Computed values

According to PET-OMat-S (machine-learned potential), Co2 Fe1 Mn1 (#99) has a cell volume per atom of 10.4 A^3/atom.
At the DFT (PBE) level, La1 Na1 O6 Ti1 Zr1 (#10) shows an E_f of -3.09 eV per atom.
According to LAK, B2Al3P4As (R3m) has a calculated E_gap of 1.09 eV.
According to GW (G0W0@LDA), cuprite (cuprous oxide) (+1.5% [111] uniaxial strain) has a calculated E_g (direct) of 1.347 eV. When unstrained Cu2O (cuprite, Pn-3m) is measured, the band gap is 2.1 eV.
At the DFT (PBEsol) level, ScGe2NbO8 (I-4) shows a calculated E_g (direct) of 2.984 eV.
At the r2SCAN+SOC level, Ge1 Ta1 (#216) shows a density of states within about 0.2 eV of the Fermi energy of 0.710 states/eV per atom and a mean Fermi speed of 4.103 10⁵ m/s.
At the PET-OMat-S+D3(BJ) (machine-learned potential) level, InGa2N3 (P3m1) shows an E_f of -0.36 eV per atom.
At the DFT (PBE) level, tin dioxide (SnO2) (#180) shows a min. optical phonon freq. at Γ (imag. as negative) of -93.56 cm-1, a mean high-frequency relative permittivity of 3.100 and a mean long-wavelength refractive index of 1.761. Experiment gives SnO2 (rutile, P42/mnm) an electronic permittivity of 4. Experiment gives SnO2 (tetragonal, P42/mnm) a refractive index of 1.996 (at 589 nm).
At the DFT (PBEsol) level, CSi7 (R3) shows a density of states within about 0.2 eV of the Fermi energy of 0.144 states/eV per atom.
According to SevenNet-l3i5 (machine-learned potential), Ge2 O6 Ta1 Ti1 (#225) has an E_f of -1.95 eV per atom.
According to DFT (PBEsol), C1 N1 V1 W1 (#10) has a cell volume per atom of 9.3 A^3/atom.
At the DFT (PBE) level, Hf2 O10 Sn3 (#65) shows an E_f of -2.33 eV per atom.
According to DFT (PBEsol), Hf1 O8 Ti1 Zr2 (#2) ((001) plane strained biaxially by +1.5%) has a cell volume per atom of 12.2 A^3/atom.
At the DFT (PBEsol) level, HfTa3 (Cmmm) (-3% uniaxial strain along [001]) shows a longest Ta bond length in the first coordination shell of 3.368 Å and a mean transverse strain ε_trans of 1.136 %.
At the DFT (PBE) level, CdSiO3 (Pmn21) shows a cell volume per atom of 16.3 A^3/atom. In experiments on CdSiO3 (P21/c), the volume is 12.62 Å³/atom (293 K, diffraction).
According to DFT (PBE), periclase (magnesium oxide) ((001) plane strained biaxially by +1.2%) has a strain-induced change in total energy of 2.301 meV per atom and a half-trace of the in-plane stress tensor (compression negative) of 3.393 GPa.
At the DFT (PBEsol) level, C2 Ta1 Zr1 (#25) ((001) plane strained biaxially by -2.25%) shows a density of states within about 0.4 eV of the Fermi energy of 0.272 states/eV per atom and a half-trace of the in-plane stress tensor (compression negative) of -15.11 GPa.
According to DFT (LDA), Al1 In1 O6 Sc2 (#146) ((0001) plane strained biaxially by +0.5%) has a calculated E_gap of 3.62 eV.
At the hybrid DFT (HSE06) level, an isolated sheet of Mo1 S1 Se1 (uniaxially strained by +1.2% along a shortest lattice vector) (remark: doubtful) shows an ionisation energy of 5.71 eV.
According to DFT (PBEsol), Hf1 O4 Sn1 (#166) has a ρ_calc of 9.273 g/cc, a mean distance to the closest neighbouring atom of 2.171 Å, a lattice parameter a of 3.518 Å, a c-axis lattice parameter of 18.11 Å and an average of the 8 shortest interatomic distances from the Sn site of 2.198 Å.
According to vdW-DF2, Pt1 Se1 Te1 (#156) (at 0.5 GPa) (remark: doubtful: it relaxed to a cell whose proportions differ from the given one's by over 8%) has a density of states within about 0.2 eV of the Fermi energy of 0.319 states/eV per atom and a mean Fermi speed of 4.139 10⁵ m/s.
According to DFT (LDA), Pb2 Pd1 (#140) ((001) plane strained biaxially by -0.5%) has a density of states within about 0.2 eV of the Fermi energy of 0.505 states/eV per atom.
At the GFN1-xTB (tight binding) level, As2 Ga5 P3 (#160) shows a min. optical phonon freq. at Γ (imag. as negative) of 42.21 cm-1.
According to DFT (PBEsol), Ni2 Pd1 Si4 Ti1 (#6) (sheared by +3.6% between the [001] and [010] axes) has a mean distance to the closest neighbouring atom of 2.377 Å, a minimum first-shell distance around Ni of 2.327 Å and a longest Ni bond length in the first coordination shell of 2.964 Å.